Computed values

Compound; Symmetry; Method; Volume [Å³ per atom]; expt.
PtPdSi2; P2_1/m, monoclinic; PET-OMat-S (machine-learned potential); 15.2; -
TiPdGe; P-62m, hexagonal; PET-MAD-S 1.6 (machine-learned potential); 15.5; volume = 15.52 Å³/atom (293 K, diffraction)
ordered Sn0.25Si0.25Ge0.5; P3m1, trigonal; DFT-PBEsol; 24.8; -
rock-salt CaS; Fm-3m; PET-MAD-S 1.6+D3(BJ) (machine-learned potential); 22.8; volume = 23.03 Å³/atom (diffraction)
Ni3Fe; I4/mmm, tetragonal; EAM (force field); 10.5; Ni3Fe (Pm-3m): volume = 11.14 Å³/atom (diffraction)
In2SbAs; P-4m2; DFT-PBE; 33.0; -
ordered Cd0.5Zn0.5Se; R3m, rhombohedral; Stillinger-Weber (force field); 25.1; -
1T-titanium diselenide; P-3m1, trigonal; PBE+D3(BJ); 20.5; volume = 21.60 Å³/atom (diffraction)